Calculated properties

With DFT (PBEsol), we obtain for AgF6V (#12) (under uniaxial strain of -1% in the [010] direction) a unit-cell edge length a of 9.608 Å, a b of 5.796 Å, a c-axis length of 5.592 Å, a crystallographic density Dx of 3.564 g cm⁻³, a mean nearest-neighbour (NN) spacing of 1.861 Å and a shortest center-to-vertex distance in the F coordination polyhedron of 1.790 Å.
Calculations on Ga3InPSb3 (#25) (cell parameters taken from InAl3PSb3) with r2SCAN meta-GGA yield a minimum optical phonon frequency ω_min at the Γ point (imaginary modes negative) of 40.50 cm^-1.
With rVV10, we obtain for LiCdAs (R-3m) a D(E) averaged from about 0.2 eV below to about 0.2 eV above EF of 0.059 states/eV per atom.
Experiment gives unstrained InP (F-43m) a volume of 25.41 Å³/atom (diffraction). With DFT-LDA, we obtain for B1 InP (biaxially strained by +0.5% in the (110) plane) an average volume per atom of 19.9 Å3/atom.
Calculations on F6RbScSn (#1) with DFT (PBEsol) yield an effective mass of electrons of 0.99 mₑ.
With r²SCAN+D3(BJ), we obtain for Ba4O3 (#215) (biaxially strained by +1.2% in the (111) plane) a theoretical band gap of 0.31 eV.
With SOGGA11-X, we obtain for As2BGa (#160) (biaxially strained by -0.5% in the (10-10) plane) a theoretical minimum direct band gap of 2.744 eV.
Calculations on TiW (Imma) (on the lattice of TiV) with DFT (PBEsol) yield a D(E) averaged from about 0.2 eV below to about 0.2 eV above EF of 1.115 states/eV per atom, an average band velocity magnitude at EF of 3.995 10⁵ m/s, a polarization-averaged intraband plasma energy of 6.201 eV and a direction-averaged ρλ of 6.143 10⁻¹⁶ Ω m².
When Al0.5In0.5N (alloy, wurtzite, P63mc) is measured, the optical gap is 2.56 eV (film, sputtered on sapphire, degenerate n-type 10^20-10^21 cm-3, Burstein-Moss shifted). Calculations on InAlN2 (P3m1) (+1% biaxial strain in the (11-20) plane) with DD-PBE0 yield a theoretical minimum direct band gap of 1.909 eV.
Calculations on Al4CuTi5 (#123) with SCAN yield a D(E) averaged from about 0.2 eV below to about 0.2 eV above EF of 0.757 states/eV per atom.
With r2SCAN meta-GGA, we obtain for Sc2TiGaO (P4/mmm) a crystallographic density Dx of 4.764 g cm⁻³, a mean nearest-neighbour (NN) spacing of 2.281 Å, a unit-cell edge length a of 4.402 Å, a c-axis length of 4.020 Å and an average Ga-site bond length (12 nearest neighbors) of 3.025 Å.
Calculations on Mg2HgZnS4 (I-42m) with MACE-MPA-0 (machine-learned potential) yield a bulk modulus B0 of 58 GPa.
Calculations on In3PSb2 (#156) with rMS-RPBEl yield a ΔHf of -0.10 eV atom⁻¹.
Calculations on Hf3Se8Zr (#164) (pressurized to 2 GPa) with r²SCAN+rVV10 yield a unit-cell edge length a of 3.726 Å, a c-axis length of 23.97 Å, a crystallographic density Dx of 7.252 g cm⁻³, a mean nearest-neighbour (NN) spacing of 2.661 Å, a shortest center-to-vertex distance in the Hf coordination polyhedron of 2.657 Å and a maximum distance from Hf to its first-shell neighbors of 2.657 Å.
With DFT (PBEsol), we obtain for BeCN2 (#122) (pressurized to 12 GPa) (remark: without LO-TO splitting) an ω_max(Γ) of 2222 cm^-1.
Calculations on AlGeMn2 (#107) with HSE06 hybrid DFT (remark: doubtful: the cells may be in different spin or electronic states, so their differences needn't come from the stated change) yield an average volume per atom of 13.1 Å3/atom.